{"compound": "tetragonal silver indium telluride", "space_group": "I-42d", "method": "r2SCAN", "enthalpy of formation [eV/atom]": -0.37, "experimental value": "formation enthalpy -0.3187 eV/atom"}
{"compound": "olivine cobalt orthosilicate", "method": "PBE+D3", "remark": "D3 may have made this false", "enthalpy of formation [eV/atom]": -1.54, "experimental value": "formation enthalpy -336.2 kcal/mol (298 K)"}
{"compound": "monoclinic NaBa2Cu3S5", "space_group": "C2/m", "method": "r2SCAN", "enthalpy of formation [eV/atom]": -1.18}
{"compound": "Heusler Ru2TiSi", "method": "optB88-vdW", "enthalpy of formation [eV/atom]": -0.83}
{"compound": "CeN", "space_group": "Fm-3m", "method": "PBE", "enthalpy of formation [eV/atom]": -1.46, "experimental value": "formation enthalpy -78 kcal/mol, or -1.69 eV/atom (298 K)"}
{"compound": "NdFeO3", "space_group": "Pnma", "method": "PBE", "enthalpy of formation [eV/atom]": -2.35, "experimental value": "formation enthalpy -1362 kJ/mol (298.15 K)"}
{"compound": "α-cadmium sulphate", "method": "PBE0", "enthalpy of formation [eV/atom]": -1.45, "experimental value": "formation enthalpy -926.17 kJ/mol (298 K)"}
{"compound": "beta-germanium nitride", "method": "vdW-DF-cx", "enthalpy of formation [eV/atom]": -0.17, "experimental value": "Ge3N4 (phase not stated): formation enthalpy -15.7 kcal/mol (298 K)"}
{"compound": "BaSnS2", "space_group": "P21/c", "method": "vdW-DF3-opt2", "enthalpy of formation [eV/atom]": -1.42}
{"compound": "AlB2-type magnesium diboride", "method": "BEEF-vdW", "enthalpy of formation [eV/atom]": -0.12, "experimental value": "formation enthalpy -51.5 kJ/mol (calorimetry)"}
{"compound": "hauerite (manganese disulfide)", "method": "r2SCAN+D3", "remark": "D3 may have made this false", "enthalpy of formation [eV/atom]": -0.78, "experimental value": "formation enthalpy -223.8 kJ/mol, or -0.7732 eV/atom (hauerite, 298 K)"}
{"compound": "hexagonal NbCo3", "space_group": "P6_3mc", "method": "rev-vdW-DF2", "enthalpy of formation [eV/atom]": -0.12, "experimental value": "NbCo3 (phase not stated): formation enthalpy -14.1 kcal/mol (298 K)"}